Simulation summary

PBE predicts that CdSeSnTe (C2) has an E_f of -0.35 eV atom⁻¹.
Measurements on LaS (Fm-3m) find a volume of 24.24 Å³/atom (diffraction). WC predicts that rock salt lanthanum monosulfide has a volume of 24.6 Å3/atom.